When NbMoCN (space group P3m1) is calculated with SevenNet-0 (machine-learned potential), the bulk modulus B_0 is 336 GPa.
Experimentally, TaP (I41md) at ambient pressure has a bulk modulus of 225 GPa (synchrotron XRD in a diamond anvil cell). When TaP (space group I41md, no. 109) (pressurized to 4 GPa) is calculated with DFT-PBEsol, the bulk modulus B_0 is 236 GPa.
When CdAg (space group Pm-3m) is calculated with PET-OMAD-S (machine-learned potential), the bulk modulus B_0 is 90 GPa.
We ran PET-OMAD-S (machine-learned potential) on C15 Ni2La and found that its bulk modulus B_0 is 111 GPa.
When KRbF2 (space group P4/mmm, no. 123) is calculated with DFT-PBEsol, the bulk modulus B_0 is 31 GPa.
When TaWMoAs3 (space group P3m1) is calculated with DFT (r2SCAN), the bulk modulus B_0 is 196 GPa.
We ran PET-OMAD-S (machine-learned potential) on delafossite CuScO2 (space group R-3m, no. 166) and found that its bulk modulus B_0 is 143 GPa.
When MoTi (space group Pm-3m, no. 221) is calculated with DFT (LDA), the bulk modulus B_0 is 196 GPa.
We ran DFT-PBEsol on CsCl-type HgLu and found that its bulk modulus B_0 is 82 GPa.
When In4As3N (space group P-43m) is calculated with DFT-PBEsol, the bulk modulus B_0 is 67 GPa.
We ran DFT-PBEsol on SnNi2Ag (space group Fm-3m, no. 225) and found that its bulk modulus B_0 is 158 GPa.
When Y (P63/mmc) at ambient pressure is measured, the bulk modulus is 41.2 GPa (298 K). When hexagonal close-packed Y (pressurized to 1 GPa) is calculated with DFT-PBEsol, the bulk modulus B_0 is 45 GPa.
When Heusler AlNi2Hf is calculated with DFT-PBEsol, the bulk modulus B_0 is 175 GPa.
When Al5Ag (space group P2/m, no. 10) is calculated with DFT-PBEsol, the bulk modulus B_0 is 88 GPa.
In experiments on unstrained GaN (wurtzite, P63mc), the bulk modulus is 195 GPa. When GaN (biaxially strained by -1% in the (0001) plane) is calculated with DFT-PBEsol, the bulk modulus B_0 is 203 GPa.
We ran PET-OMAD-S (machine-learned potential) on half-Heusler SnPdHf and found that its bulk modulus B_0 is 136 GPa.